Calculated properties

Task: estimate the r2SCAN result for B4 Li5 (P3̄m1).
Answer: volume 12.8 Å³/atom

Q: What does r2SCAN give for farringtonite magnesium phosphate?
A: The volume is 12.2 Å³/atom.
Experimentally, it has a volume of 12.24 Å³/atom (296 K, diffraction).

Task: estimate the PBEsol result for CrB-type HfAl.
Answer: volume 18.5 Å³/atom

Q: What does PBE give for Ru2 Ta3 V1 (Cmmm)?
A: The volume is 15.8 Å³/atom.

Task: estimate the r2SCAN result for YGa2Si2 (P-3m1).
Answer: volume 20.1 Å³/atom

Q: What does r2SCAN give for Cs3 O8 Sc1 V2 (P3̄m1)?
A: The volume is 18.1 Å³/atom.

Q: What does r2SCAN give for Au1 Sb8 Sn1 (R3̄m)?
A: The volume is 27.9 Å³/atom.

Task: estimate the r2SCAN+rVV10 result for H5 La2 (R3̄m).
Answer: volume 12.6 Å³/atom

Q: What does PBE0 give for lanthanum niobate (LaNbO₄) (I4₁/a)?
A: The volume is 14.1 Å³/atom.
When LaNbO4 (C2/c) is measured, the volume is 13.95 Å³/atom (diffraction).

Q: What does PBE give for K1 Te3 (Cmcm)?
A: The volume is 38.8 Å³/atom.

Task: estimate the r2SCAN+rVV10 result for Ca3 Li2 N6 (P6₃/mcm).
Answer: volume 12.2 Å³/atom

Q: What does r2SCAN+rVV10 give for Cl6 Pb2 Sn1 (P6̄2m)?
A: The volume is 24.6 Å³/atom.

Q: What does rev-vdW-DF2 give for tin tetrachloride (SnCl₄) (P4̄3m)?
A: The volume is 30.5 Å³/atom.

Task: estimate the r2SCAN+rVV10 result for I6 In2 Pt1 (R3̄).
Answer: volume 36.1 Å³/atom

Task: estimate the r2SCAN+D4 result for gallium oxychloride (GaOCl) (Pca2₁).
Answer: volume 19.7 Å³/atom

Q: What does r2SCAN give for 1T-PtS2 (P-3m1)?
A: The volume is 20.4 Å³/atom.
In experiments on it, the volume is 18.26 Å³/atom (diffraction).